Computed values

- CrAl7 (Fm-3m), (110)-oriented surface: DFT-r2SCAN E_surf 1.2 J/m²
- cubic ruthenium ditelluride: DFT-r2SCAN mass density 8.87 g cm⁻³, ΔE vs. competing phases 12 meV/atom, cohesive energy 4.00 eV atom⁻¹ [measured: density = 9.066 g/cm³ (pyrite)]
- Fe3C-type Pt3Si, (031)-oriented surface: DFT-PBEsol E_surf 1.8 J/m²
- Ruddlesden–Popper NaLaTiO4: DFT-r2SCAN V/N 13 Å³ per atom
- La2YO3 (C2/m), (001)-oriented surface: r2SCAN+rVV10 E_surf 1.3 J/m²
- Zr5Ge2C3 (R-3m): DFT-r2SCAN E_form -0.9 eV atom⁻¹
- BaPd5Si2 (Immm), (121)-oriented surface: DFT-r2SCAN E_surf 1.1 J/m²
- Li2O (Pnma), N on O's site: r2SCAN, against HSE06's band edges position of the defect's donor level below E_CBM 6.11 eV, ionisation energy of the defect's deepest level with respect to the closer band edge 2.66 eV, acceptor transition level relative to the valence band maximum 2.66 eV, classical energy barrier to non-radiative capture at the defect 2.69 eV, peak position of the acceptor luminescence band 3.62 eV
- BiAsTe3 (P21/m), vanadium substituting for As: r2SCAN+rVV10, against HSE06's band edges acceptor transition level relative to the valence band maximum 0.35 eV, ionisation energy of the defect's deepest level with respect to the closer band edge 0.35 eV
- As2Se3 (diarsenic triselenide) (C2/m): a fit to the RPA's screening (on r2SCAN's bands) inverse screening length 1.21 Å⁻¹
- Ba15SrMn8I48 (P1): r2SCAN+U+rVV10 V/N 40 Å³ per atom
- RuPS (P21/c): HSE06 with spin-orbit coupling where it matters, at 300 K m*_DOS,h (HSE06) 1.35 mₑ
- 4H-carborundum (P63mc): derived from HSE06, and from the study of doping limits (r2SCAN, against HSE06's band edges) separation of the n-type and p-type Fermi-level pinning energies 5.07 eV
- Ca2TiO4 (P4122): DFT-r2SCAN total magnetic moment per atom 0.0 μB per atom
- A-site-ordered perovskite LaMn3Cr4O12: r2SCAN+U, quasi-harmonic to first order orientation-averaged CLTE at 300 K calculated with r²SCAN+U 5.3 ppm/K, average linear CTE (300–1000 K, r2SCAN+U) 6.8 ppm/K, average Grüneisen parameter at 300 K (r2SCAN+U) 1.12, (∂p/∂T)_V (300 K, r2SCAN+U) 3.35 MPa/K
- YTaGe (P4/nmm): r2SCAN+rVV10 mass density 9.07 g cm⁻³, ΔE vs. competing phases 5 meV/atom, cohesive energy 6.29 eV atom⁻¹, N(EF) 0.30 per eV per atom
- ordered Mg0.25Zn0.75O (Pmn21): DFT-r2SCAN mass density 4.99 g cm⁻³, ΔE vs. competing phases 25 meV/atom, cohesive energy 4.11 eV atom⁻¹
- BiMg7Ta16O48 (Fmmm), (100)-oriented surface: DFT-r2SCAN E_surf 1.2 J/m²
- MnFeGa (Pnma): DFT-r2SCAN total magnetic moment per atom 1.9 μB per atom
- LaCuGa3 (P4/nmm): DFT-r2SCAN specific surface energy of the easiest face in its most favourable termination 0.83 J/m², work function Φ for the most stable facet and termination 4.04 eV
- ordered MgSe0.5S0.5 (R-3m): r2SCAN+rVV10 total magnetic moment per atom 0.0 μB per atom
- Ba6ZnHf(BO3)6 (R-3): DFT-HSE06 calculated energy gap 6.2 eV
- Sr2Bi2O5 (P21/m), (100)-oriented surface: DFT-r2SCAN VBM depth below vacuum 5.2 eV
- LiFeO2 (P41212): r2SCAN+U modulus of rigidity 34 GPa, Young's modulus (Y) 91 GPa
- Zn26GeS27 (F-43m): r2SCANh V/N 20 Å³ per atom
- GaGeSb (P-3m1), (01-11) surface: DFT-r2SCAN (remark: on (01−11), C next to Ga, O to Ge) DFT-r2SCAN energy of side-by-side CO2 dissociation products 1.36 eV
- K2MoF5 (C2/c): r2SCAN+rVV10 modulus of rigidity 13 GPa, Young's modulus (Y) 36 GPa
- Gd2Hf2O7 (gadolinium hafnate) (Fd-3m): an estimate of Ce³⁺'s light (PBEsol ΔSCF and a learned potential's force constants) predicted Stokes shift ΔS of the Ce³⁺ activator 0.16 eV, predicted full width at half maximum of each of the two Ce³⁺ emission sub-bands at 300 K 164 meV
- Hf2AlN MAX phase (P63/mmc), isolated Si impurity: DFT-r2SCAN solution energy of Si on the N site 1.51 eV, heat of solution of silicon on the nitrogen sublattice at the solubility limit 3.03 eV, Si_N defect relaxation volume ΔV_rel 15.8 Å3
- MgGa2SiN4 (Pmn21), (210)-oriented surface: HSE06, as a correction to r2SCAN IP (HSE06) 6.60 eV, electron affinity (EA) from the HSE06 hybrid functional 2.16 eV
- Te2O5 (tellurium pentoxide) (P21), (001)-oriented surface: DFT-r2SCAN cation-site H2O adsorption energy -0.80 eV, cation-site NH3 adsorption energy -0.81 eV, H2O adsorption energy minus NH3 adsorption energy on a metal/metalloid cation 0.00 eV
- Bi3InS6 (P21/m): optB86b-vdW total magnetic moment per atom 0.0 μB per atom